Computed values

VWN3 (space group Pca21) was studied in r2SCAN meta-GGA, where its V/N equals 10.2 Å³ per atom.
When DyVO4 (I41/amd) is measured, the volume is 13.34 Å³/atom (diffraction). Within r2SCAN meta-GGA, DyVO4 (space group P4/nbm) is found to have a V/N of 11.6 Å³ per atom.
Cu2PtZrO5 (space group C2) was studied in r2SCAN meta-GGA, where its V/N equals 13.7 Å³ per atom.
CoNiPd2 (space group P2/m) was studied in r2SCAN meta-GGA, where its V/N equals 12.9 Å³ per atom.
Within r2SCAN meta-GGA, Cu2Ga2O5 (space group P-1) is found to have a V/N of 10.5 Å³ per atom.
Sr3Ca5Mn8O24 (space group Pm) was studied in r2SCAN meta-GGA, where its V/N equals 10.5 Å³ per atom.
Ga2WN4 (space group Pmn21) was studied in r2SCAN meta-GGA, where its V/N equals 11.5 Å³ per atom.
Within r2SCAN+U+rVV10, CoMoF7 (space group P21/m) is found to have a V/N of 14.6 Å³ per atom.
Within HSE06 hybrid DFT, LaTa2NbN6 (space group Pnma) is found to have a V/N of 13.2 Å³ per atom.
V8MoGe (space group P2/m) was studied in r2SCAN meta-GGA, where its V/N equals 13.6 Å³ per atom.
SrZr2NbN5 (space group P-1) was studied in r2SCAN meta-GGA, where its V/N equals 13.3 Å³ per atom.
Cs3TlI4 (space group R-3m) was studied in r2SCAN meta-GGA, where its V/N equals 54.8 Å³ per atom.
Mn4Fe5 (space group I4/mmm) was studied in r2SCAN meta-GGA, where its V/N equals 12.8 Å³ per atom.
Within r2SCAN meta-GGA, LiTaIrAl (space group F-43m) is found to have a V/N of 14.4 Å³ per atom.
Within r2SCAN+U, CuMgCoO3 (space group P21/c) is found to have a V/N of 9.6 Å³ per atom.
CaMgPb (space group P4/nmm) was studied in r2SCAN meta-GGA, where its V/N equals 28.1 Å³ per atom.
CoRuWTe6 (space group P-1) was studied in r2SCAN+rVV10, where its V/N equals 24.4 Å³ per atom.
VCr3Ni3 (space group Amm2) was studied in r2SCAN meta-GGA, where its V/N equals 11.8 Å³ per atom.
In experiments on RuSb (Pnma), the volume is 18.15 Å³/atom (diffraction). Within r2SCAN+rVV10, RuSb (space group Pnma) (nonmagnetic calculation) is found to have a V/N of 18.3 Å³ per atom.
In experiments on K3MnO3 (P21/c), the volume is 18.13 Å³/atom (diffraction). Within r2SCAN meta-GGA, K3MnO3 (space group P21/c) is found to have a V/N of 17.9 Å³ per atom.
As measured, FePO4 (P3121) has a volume of 13.66 Å³/atom (293 K, diffraction). FePO4 (space group Cmcm) was studied in r2SCAN+U, where its V/N equals 10.8 Å³ per atom.
Tl2NpO6 (space group Pbcn) was studied in r2SCAN meta-GGA, where its V/N equals 14.5 Å³ per atom.
Zn3WO6 (space group C2/c) was studied in r2SCAN meta-GGA, where its V/N equals 11.4 Å³ per atom.
B2TeS2 (space group P-1) was studied in r2SCAN+rVV10, where its V/N equals 19.5 Å³ per atom.
Within r2SCAN+rVV10, Sc7Zr2S11 (space group P-1) is found to have a V/N of 19.0 Å³ per atom.
Within r2SCANh, SrGa2O3Cl2 (space group P-3) is found to have a V/N of 15.7 Å³ per atom.
CoSnF7 (space group P-1) was studied in r2SCAN+U+rVV10, where its V/N equals 12.4 Å³ per atom.
Sc2W2C3 (space group C2/m) (nonmagnetic calculation) was studied in r2SCAN meta-GGA, where its V/N equals 12.9 Å³ per atom.
When RbPO3 (P21/c) is measured, the volume is 16.50 Å³/atom (diffraction). RbPO3 (space group P1) was studied in r2SCAN meta-GGA, where its V/N equals 17.1 Å³ per atom.
Ti3CrC (space group P21/m) was studied in r2SCAN meta-GGA, where its V/N equals 14.0 Å³ per atom.
Within r2SCAN+rVV10, PdC (space group Cmcm) is found to have a V/N of 11.9 Å³ per atom.
Within r2SCAN+rVV10, ZnInTe (space group Pmm2) is found to have a V/N of 28.2 Å³ per atom.